First-principles data

At the rSCAN level, Fe4Co3PdB4 (Amm2) shows a density of states within about 0.4 eV of the Fermi energy of 0.519 states/eV per atom, a spin polarization near the Fermi level of -51.67 % and a largest on-site spin moment of 2.589 μB.

According to r²SCAN, In3N2As (I-4m2) (remark: without LO-TO splitting) has an ω_max(Γ) of 486 cm-1.

According to r²SCAN, Li2InGaS4 (I-42m) has a crystal density of 3.213 g/cm³, a mean nearest-neighbour distance of 2.343 Å, a unit-cell parameter a of 5.431 Å, a c of 11.45 Å and a mean distance d_avg of the 4 nearest atoms from the Li site of 2.409 Å.

According to r²SCAN, SnB2ZrO6 (R-3) (lattice parameters set to SnB2TiO6 values) has a mean nearest-neighbour distance of 1.538 Å and a mean distance d_avg of the 6 nearest atoms from the Zr site of 2.060 Å.

At the HSE06 level, Ta3NbW2Ag2 (Pmm2) (P = 3 GPa) shows a computed band gap Eg of 0.00 eV.

According to PBE0, brownmillerite Sr2In2O5 (Ima2) (-1.6% biaxial strain in the (100) plane) has a computed minimum direct energy gap of 2.949 eV.

Experiment gives CO2 (Pa-3) at ambient pressure a volume of 14.82 Å³/atom (150 K, diffraction). At the CHGNet 0.3.0+D3(BJ) (machine-learned potential) level, CO2 (carbon dioxide) (Pbcn) (P = 1.5 GPa) shows a volume per atom of 12.8 Å³ per atom.

According to r²SCANh, Li2CeN2 (P-3m1) has a computed minimum direct energy gap of 2.524 eV.

At the HSE06@PBE level, In3Ga3P5As (P3m1) (+2% uniaxial strain along [1-100]) shows a computed minimum direct energy gap of 1.186 eV.

At the GFN1-xTB (tight binding) level, NbMoSe4 (Pmmn) shows a volume per atom of 19.0 Å³ per atom.

In experiments on MoIr (Pmma), the volume is 14.64 Å³/atom (diffraction). At the PET-OMAD-S (machine-learned potential) level, MoIr (Pnma) shows a volume per atom of 14.5 Å³ per atom.

According to LDA, LaCoZn6 (P4/mmm) (remark: not the ground state) has a computed band gap Eg of 0.00 eV.

According to PBEsol, BaSrCdP2 (Cmc21) has a computed band gap Eg of 0.88 eV.

According to HSE06+D3, Ne (neon) (P63/mmc) (P = 1.5 GPa) (remark: doubtful: the result may have an error that comes from the set-up or the analysis) has a Hill shear modulus of 3.96 GPa, a Young's modulus E in the Hill approximation of 10.77 GPa, a stiffness matrix element C11 of 17.95 GPa and a stiffness matrix element C12 of 12.71 GPa.

At the r²SCAN level, MnFe2Ni (P4/mmm) (remark: doubtful) shows an E_form of 0.01 eV/atom.

According to r²SCAN, FeCo2Pb (Fm-3m) has a total magnetic moment per atom of 1.50 μB per atom.

At the AK13 level, BaAs (P-6m2) shows a conduction-band effective mass of 0.31 mₑ.

At the PBEsol level, ZrTiNi2Si2 (R3m) shows an E_form of -0.82 eV/atom.

At the PET-OMat-S (machine-learned potential) level, Ni3Sb (I4/mmm) (remark: without LO-TO splitting) shows an ω_max(Γ) of 239 cm-1.

According to r²SCAN, ordered MgSe0.125Te0.875 (Pmm2) (uniaxial strain ε = +4.5% along [010]) has a directional harmonic mean hole mass ⟨1/mh*⟩⁻¹ of 0.487 mₑ, an E_strain of 7.425 meV/atom and a uniaxial stress (tension positive) of 1.588 GPa.

According to GW (G₀W₀@r²SCAN), ZnBi2PbO6 (R3) has a computed minimum direct energy gap of 2.389 eV.

According to PBEsol, Rb2LaReN4 (I-4) has a conduction-band effective mass of 0.66 mₑ.

Experimentally, Dy2O2Se (P-3m1) has an ordered moment of 9 μB (for Dy, 1.5 K). According to EV93, Dy2O2Se (P-3m1) has a density of states within about 0.2 eV of the Fermi energy of 2.199 states/eV per atom, a spin polarization near the Fermi level of -99.96 % and a largest on-site spin moment of 4.777 μB.

At the MS-B86bl level, Ca2TaCo4Si3 (P-4m2) shows an E_form of -0.35 eV/atom.

At the optPBE-vdW level, NbHf2Te3SSe2 (Cm) shows an E_form of -0.97 eV/atom.

At the HSE06 level, Ba2PH (P4/nmm) (on the lattice of Ba2AsH) shows a mean nearest-neighbour distance of 2.767 Å and a mean distance d_avg of the 14 nearest atoms from the P site of 3.634 Å.

At the HSE06 level, CsGeSbBr6 (P312) shows a stiffness matrix element C33 of 10.88 GPa, a stiffness matrix element C44 of 4.32 GPa, a Poisson's ratio (Hill) of 0.343, a longitudinal sound speed in the polycrystalline material of 2.100 km s⁻¹, a transverse elastic wave velocity in the polycrystal of 1.028 km s⁻¹ and a Debye temperature from elastic constants of 98.92 K.

At the PBEsol level, RbKZnTe (F-43m) (lattice parameters set to RbKHgTe values) shows a conduction-band effective mass of 0.38 mₑ.

In experiments on HfGeO4 (I41/a), the bulk modulus is 242 GPa. According to MACE-MPA-0 (machine-learned potential), HfGeO4 (P21/c) has a B0 of 185 GPa.

In experiments on W (Im-3m), the volume is 15.85 Å³/atom (diffraction). At the PBEsol level, W (tungsten) (Fd-3m) shows a volume per atom of 16.3 Å³ per atom.

At the PBEsol+D3(BJ) level, GeCl2F2 (Fdd2) (remark: doubtful: it includes the strain energy of another functional's geometry) shows an E_form of -1.67 eV/atom.

According to r²SCAN, scotlandite (lead sulfite) (+2.4% shear, axes [010] and [100]) has a computed minimum direct energy gap of 3.777 eV.